luzonite-type In$_{0.25}$Ga$_{0.75}$N
functional: DFT (LDA)
volume per atom: 12.0 Å^3/atom

ordered Cd$_{0.25}$Zn$_{0.75}$Te in Cm, -0.75% equibiaxial strain in (001)
functional: DFT-PBEsol
volume per atom: 29.2 Å^3/atom

InTe in P6$_{3}$/mmc
functional: PET-OMAD-S+D3(BJ) (machine-learned potential)
volume per atom: 32.9 Å^3/atom
measured: InTe (Fm-3m): volume = 29.22 Å³/atom (diffraction)

SnSi$_{2}$Ge$_{3}$ in Cm, Cm atomic arrangement
functional: DFT-PBE
volume per atom: 24.5 Å^3/atom

YSc$_{2}$In$_{3}$N$_{6}$ in P3m1
functional: PET-OMAD-S (machine-learned potential)
volume per atom: 12.4 Å^3/atom

Nb$_{2}$O$_{5}$ in Pmm2, +1% equibiaxial strain in (010)
functional: DFT-PBEsol
volume per atom: 12.5 Å^3/atom
measured: unstrained Nb2O5 (C2/c): volume = 11.91 Å³/atom (diffraction)

VCl$_{2}$ in C2/m
functional: vdW-DF-cx+U
volume per atom: 22.0 Å^3/atom

GaSe in P63/mmc, started as wurtzite
functional: r²SCAN+D3(BJ)
volume per atom: 24.1 Å^3/atom
measured: GaSe (P-6m2): volume = 24.14 Å³/atom (diffraction)

Sr$_{3}$Zr$_{3}$In$_{2}$N$_{2}$ in P$\bar{4}$m2, -1.2% equibiaxial strain in (001)
functional: PET-OMat-S (machine-learned potential)
volume per atom: 22.6 Å^3/atom

PtPd$_{5}$Ge$_{2}$Si in Pm, +1% uniaxial strain parallel to [100]
functional: DFT-PBE
volume per atom: 15.2 Å^3/atom

Ga$_{2}$NSb in P$\bar{4}$m2
functional: SevenNet-l3i5 (machine-learned potential)
remark: doubtful: it relaxed to a cell whose proportions differ from the given one's by over 8%
volume per atom: 18.8 Å^3/atom

TiWO5 in Pmn21
functional: DFT-PBEsol
volume per atom: 13.1 Å^3/atom